crystal, space group, system, functional, remark, result, observed
Fe₂RuNi₂, #166, -, LDA, -, density of states within about 0.2 eV of the Fermi energy 1.213 states/eV per atom; near-EF spin polarization -17.99 %; maximum site-projected spin moment 2.044 Bohr magnetons, -
Pb₂HfTiO₆, #25, "+2% strain along [010], no Poisson relaxation", PBEsol, doubtful, hole effective mass (harmonic mean over directions) 0.534 m₀, -
Th2Zn17-type Th₂Co₁₇, -, [112̄0] axis strained uniaxially by +3%, PBEsol, -, average volume per atom 12.5 A^3/atom, -
Sn, Pm-3m, started as Pm-3m, r2SCAN, -, average volume per atom 28.6 A^3/atom, Sn (I41/amd): volume 27.05 Å³/atom (diffraction)